PdFeCl4 (I-4), Cr substituting for Fe, 1 in 4
functional: PBEsol
remark: doubtful: the moment doesn't fit the electron count, so bands are partly filled on this k-mesh
theoretical E_gap (HOMO-LUMO): 0.000 eV

GaInPdBa (R3m)
functional: r2SCAN
atomic volume: 27.0 Å³/atom

alpha-quartz SiO2 (P3221), (0001) face, 9.1 Å film
functional: r²SCAN+rVV10
theoretical E_gap: 4.36 eV
observed: bulk SiO2 (P3121): band gap 8.6 eV (XPS valence edge plus core-level electron energy loss onset)

Ni5V (C2/m)
functional: HISS
DOS within ~0.2 eV of EF: 0.466 states/eV per atom

RuTiSr3O7 (I4mm), neutral vacant oxygen site (next to 2 Ru), 48-atom cell
functional: HSE06
total spin magnetic moment of the cell: 8 Bohr magnetons
largest single-site spin moment (m_max): 1.641 Bohr magnetons

Mg2SeTe (Cm), selenium-site antimony (site 2 of 2), 1 in 12
functional: r2SCAN
substitution energy E_sub: 3.27 eV

Al3ZrHf12 (P4/mmm), neutral hafnium antisite on the aluminum site (site 2 of 2), 32-atom cell, from the pure elements
functional: r2SCAN
formation enthalpy: 1.62 eV

Ba2Sr8Mg (P4/mmm), neutral Sr vacancy (site 2 of 3), 33-atom cell
functional: v2-sregTM
DOS within ~0.4 eV of EF: 1.563 states/eV per atom

In2IrO6 (P42/mnm), (0 0 1) face, 14.7 Å film
functional: HSE06
remark: doubtful
EA: 4.79 eV

SnZn2Ag2 (P4/mbm), (1 0 0) face, 11.8 Å film
functional: PBEsol
remark: doubtful
DOS within ~0.2 eV of EF: 0.298 states/eV per atom

Co7Ti4Ge3Si3 (R3m), neutral vacant titanium site (12-fold site), 34-atom cell
functional: HSE06
DOS within ~0.4 eV of EF: 0.290 states/eV per atom

Al3Ag (P4/nmm), (1 0 0) face, 8.6 Å film
functional: r²SCAN+D4
DOS within ~0.2 eV of EF: 0.360 states/eV per atom

spinel Cr2HgSe4
functional: PBEsol
DOS within ~0.4 eV of EF: 0.221 states/eV per atom
degree of spin polarisation around EF: 72.38 %
largest single-site spin moment (m_max): 2.911 Bohr magnetons
observed: ordered moment 3 μB (for Cr, 2 K, saturation magnetization per Cr ion)

Cs2MoOBr5 (I4mm), S substituting for O, 1 in 4
functional: HSE06
substitution energy E_sub: 2.32 eV

CuAg6 (R-3m), (11-20) face, 7.1 Å film
functional: BEEF-vdW
remark: doubtful: it includes the strain energy of another functional's geometry
surface energy γ: 0.88 J m⁻²

Au5Ba2Ge3 (P-4m2), neutral gold antisite on the germanium site (4-fold site), 30-atom cell
functional: r2SCAN
mean radial displacement of the defect's first coordination shell (positive outward): -0.013 Å
maximum change in position of a host atom: 0.133 Å

InPt3 (P63/mmc), neutral vacant platinum site, 24-atom cell, In-rich
functional: r²SCAN+SOC
remark: doubtful: it includes the strain energy of another functional's geometry
formation enthalpy: 0.30 eV

Fe3O4 (Amm2), oxygen-site boron (site 2 of 3), 1 in 24
functional: PBEsol
remark: doubtful: it relaxed to a cell whose proportions differ from the given one's by over 8%
substitution energy E_sub: 4.18 eV

Ag2ClBr (Fmm2), (0 1 0) face, 11.8 Å film
functional: MACE-MPA-0 (machine-learned potential)
surface energy γ: 0.07 J m⁻²

Co2La4Mg3 (P2/m), neutral vacant lanthanum site (15-fold site), 36-atom cell, from the pure elements
functional: PBEsol
formation enthalpy: 2.36 eV

Ga5P3As2 (Imm2), neutral Ga vacancy (next to 3 As and 1 P), 50-atom cell, from the pure elements
functional: HSE06
remark: doubtful: it includes the strain energy of another functional's geometry
formation enthalpy: 4.61 eV

AlCu2S3 (Cm)
functional: HSE06
theoretical E_gap: 0.00 eV

AgNa4I5 (R-3m), neutral vacant iodine site (site 1 of 3), 30-atom cell
functional: r2SCAN
mean radial displacement of the defect's first coordination shell (positive outward): -0.097 Å
maximum change in position of a host atom: 0.097 Å

Mn5Rh (P-62m), (10-10) surface, 15.1 Å film
functional: PBEsol
remark: doubtful: the cells may be in different spin or electronic states, so their differences needn't come from the stated change
surface energy γ: 3.56 J m⁻²